DFT results

Calculations on intermetallic Ni2AuAl(111) (P4/mmm) with DFT (r2SCAN) yield a molecular H2O adsorption energy (DFT, r2SCAN) of -0.50 eV. With r2SCAN+rVV10, we obtain for L21 GaNi2Sc a calculated bandgap of 0.0 eV. With r2SCAN+rVV10, we obtain for indium gallium phosphide (In26GaP27) (F-43m) a mass density of 4.73 g/cc, an energy above the lowest-energy combination of other phases of 3 meV/atom and a cohesive energy of 3.46 eV atom⁻¹. Calculations on Cd2SnS4 (I-42m) with a fit to the RPA's screening (on r2SCAN's bands) yield a range-separation parameter of the model dielectric function of 1.20 Å⁻¹. With DFT (r2SCAN), we obtain for the (211) surface of titanium germanide (TiGe) (Pnma) an E_vac − E_F of 4.1 eV. Calculations on As4La5Te(011) (Immm) with r2SCAN+rVV10 yield an E_vac − E_F of 3.4 eV. In experiments on Ni3Sn (P63/mmc), the volume is 12.89 Å³/atom (diffraction). With DFT (r2SCAN), we obtain for D019 Ni3Sn a V/N of 13 A^3/atom. Calculations on Cu2GaTe3 (Cc) with r2SCAN+rVV10 yield a rigidity modulus of 20 GPa and a Young's modulus E of 53 GPa. Calculations on the (110) surface of AuSc3O6 (P-1) with r2SCAN+rVV10 yield an ionization potential (IP) of 6.7 eV. With DFT (r2SCAN), we obtain for the (010) surface of perovskite SrIrO3 (Pnma) a surface energy σ of 1.3 J m⁻². Calculations on Ag4MnIr3(SO4)8 (P-1) with r2SCANh yield an E_f of -1.2 eV atom⁻¹. Calculations on Ca7GaO48Pd8Te8 (P1) with DFT (r2SCAN) yield a bulk elastic modulus of 112 GPa.